compound & space group & functional & atomic volume [A^3/atom] & expt. \\
\hline
β-gallium oxide hydroxide & - & r2SCAN+D4 & 7.8 & GaO(OH) (Pnma): volume 8.21 Å³/atom (303 K, diffraction) \\
Nb2O2BrF5 & P1 & r2SCAN+rVV10 & 17.6 & - \\